Benchmark for RbPO3 (P21/c)

Formation energy: calculated: r2SCAN+rVV10 -2.488 eV/atom; MACE-MPA-0 (machine-learned potential) -2.427 eV/atom; DFT (PBE) -2.249 eV/atom; DFT (PBEsol) -2.327 eV/atom; HSE06 hybrid DFT -2.351 eV/atom; r2SCAN+D3(BJ)-ATM -2.478 eV/atom; r2SCAN meta-GGA -2.447 eV/atom | lab: -1237 kJ/mol, or -2.565 eV/atom (formation enthalpy, 298.15 K, National Bureau of Standards evaluation of decomposition pressures)
Volume: calculated: r2SCAN meta-GGA 16.59 Å³/atom; HSE06 hybrid DFT 17.14 Å³/atom; DFT (PBEsol) 16.56 Å³/atom; r2SCAN+rVV10 16.06 Å³/atom; DFT (PBE) 17.64 Å³/atom; MACE-MPA-0 (machine-learned potential) 17.74 Å³/atom; r2SCAN+D3(BJ)-ATM 16.28 Å³/atom | lab: 16.50 Å³/atom (diffraction)